DFT results

At the r2SCAN+rVV10 level, the (110) surface of ThPtSn [F-43m] shows a surface energy σ of 1.63 J/m2.

According to r2SCAN+U, braunite Mn7SiO12 has a ρ of 4.78 g/cm^3 and a decomposition energy (negative if stable) of -27 meV/atom. As measured, it has a density of 4.8 g/cm³ (braunite).

According to r2SCAN, the (11-21) facet of Pd6Ge2P [#189] has a DFT-r2SCAN adsorption energy of atomic carbon of 3.45 eV, a CH3 adsorption energy using the regularized-restored SCAN (r²SCAN) functional of 0.67 eV and an atomic carbon adsorption energy minus CH3 adsorption energy from the r²SCAN meta-GGA of 2.78 eV.

According to r2SCAN+rVV10, the (111) facet of CsCl-type TiRu has a surface energy σ of 3.44 J/m2.

According to r2SCAN, ThAs2 [P4/nmm] has a ρ of 8.73 g/cm^3, a decomposition energy (negative if stable) of 15 meV/atom, an E_coh of 5.10 eV atom⁻¹ and a density of states at the Fermi energy of 0.30 per eV per atom.

According to HSE06, Pb2CuI5 [P3m1] has a calculated minimum direct energy gap of 2.00 eV.

According to r2SCAN, thortveitite-type Cd2V2O7 has a net spin moment of 0.00 μ_B/atom.

At the DFT code (PBEsol) level, GaN: the GaN(10−10) surface with 2 O and 1 H added, and 1 N removed, structure b116f8 shows an energy relative to the starting structure of -0.56 eV.

According to r2SCAN, the (100) facet of Ba2Pd2In [#43] has a surface energy σ of 0.61 J/m2.

At the PBE level, the (0001) surface of LaNi2 [P6/mmm] (no spin) shows a surface energy σ of 1.33 J/m2.

At the vdW-DF3-opt2 level, CsRbF [#164] shows a net spin moment of 0.00 μ_B/atom.

According to r2SCAN+rVV10, RaCu [R-3m] has a net spin moment of 0.00 μ_B/atom.

According to r2SCAN, ordered Na0.25Li0.75H [#221] has a volume per atom of 9.8 A^3/atom.

According to VASP (PBEsol), WS2 grown at 1100 °C (anion share 0.85) with Ta at a doping level of 10^20.67 cm⁻³ (remark: an upper limit) has a base-10 logarithm of the compensating charge per cubic centimeter of 12.

According to r2SCAN, Ba2PdAu [#11] has a formation enthalpy of -0.67 eV atom⁻¹.

According to r2SCAN, La4NiN [Cmcm] has a formation enthalpy of -0.57 eV atom⁻¹.

At the HSE06 level, TlI [#63] shows a calculated bandgap energy of 2.62 eV. Measurements on it find a band gap of 2.87 eV (single crystal, 2 K, polarised reflectance).

At the PBE level, the (221) surface of L12 LaSn3 [Pm-3m] shows a surface energy σ of 0.58 J/m2.

According to r2SCAN, Na3Er2Cl9 [#155] has a formation enthalpy of -2.39 eV atom⁻¹.

At the r2SCAN level, Ba2ZnPN [#11] shows a ρ of 5.09 g/cm^3, a decomposition energy (negative if stable) of 23 meV/atom and an E_coh of 3.65 eV atom⁻¹.

According to RPBE, the (001) facet of PdPtSi [#12] has an O adsorption energy (RPBE) of 0.89 eV, a RPBE-calculated adsorption energy E_ads for CO of -0.61 eV and a ΔE(*O) − ΔE(*CO) (GGA-RPBE) of 1.50 eV.

According to r2SCAN+rVV10, TlCuBeSe2 [#66] has a volume per atom of 20.4 A^3/atom.

According to r2SCAN, MgSnO3 [#62] has a net spin moment of 0.00 μ_B/atom.

At the VASP (PBE, initial state) level, H–Si(NH)–Si–OH dimers at +0.5% strain shows a ΔBE(N 1s) of -0.29 eV and a 2p core-level shift (CLS) of the left silicon atom of 0.04 eV.